Crystal, Symmetry, Case, measured, Method, Result
manganese tetrafluoride (MnF₄), I4̄2d, temperature: 300, -, Boltzmann equation in r2SCAN+U, "ratio of κph along the most conductive direction to that along the least conductive (300 K, Boltzmann equation, r²SCAN+U) 1.34; mean relative phonon linewidth at 300 K (BTE, r2SCAN+U) 5.5 %; κC/(κP + κC) at T = 300 K (r2SCAN+U phonon BTE) 51 %"
sodium hexafluoroaluminate (Na₃AlF₆), Fm3̄m, -, -, r2SCAN+rVV10, magnetic moment per atom 0.00 Bohr magnetons per atom
Nd2Ti2O5Se2, I4/mmm, -, -, "r2SCAN, of the electrons alone, at long wavelengths", refractive index n 2.626; Δn 0.039
RbAlSi2O6, C2221, -, -, DFT-r2SCAN, computed E_gap 5.47 eV
Sn₂Th, Cmcm, -, volume 27.79 Å³/atom (diffraction), r2SCAN+rVV10, volume 28.2 Å³/atom
GaScCs₂Cl₆, Fm3̄m, -, -, r2SCAN+rVV10, volume 30.2 Å³/atom
GaZn₂NaO₄, Pmn2₁, -, -, DFT-HSE06, computed E_gap 3.48 eV
Nb3Ru5B2, P4/mbm, -, -, DFT-r2SCAN, formation energy per atom -0.52 eV atom⁻¹
L12 Rh₃Ti, -, -, -, DFT-r2SCAN, solar absorptance of a flat surface 33 %; plasmonic figure of merit −ε′/ε″ at 800 nm 0.00; reflectivity at 800 nm 63 %; visible light transmittance of a film 10 nm thick 9 %
Tl₂Ca, P6₃/mmc, -, -, "phonons alone in r2SCAN, at 300 K", electron MFP at 300 K from r²SCAN 9.4 nm
Au₂YLi, Fm3̄m, -, -, "r2SCAN, from the optical spectrum", intraband plasma frequency 6.47 eV
Mg2InGa, Pmmm, -, -, DFT-r2SCAN, magnetic moment per atom 0.00 Bohr magnetons per atom
TaAlPbBaO₆, F4̄3m, -, -, DFT-r2SCAN, magnetic moment per atom 0.00 Bohr magnetons per atom
V2O5, Cmm2, -, -, DFT-r2SCAN, pressure coefficient of the mean refractive index 58.18 10⁻³ per GPa; maximum stress-optic constant C 28.97 per TPa; maximum acousto-optical figure of merit n⁶p²/(ρv³) for longitudinal sound waves 227.75 10⁻¹⁵ s³/kg; maximum Brillouin figure of merit n⁷p²/(ρv) 2430.9 10⁻⁹ m² s/kg
Pb₂TlSbTe₄, Cmmm, -, -, r2SCAN+rVV10, volume 33.7 Å³/atom
CoNb₂B₄, C2/m, -, -, DFT-r2SCAN, volume 9.4 Å³/atom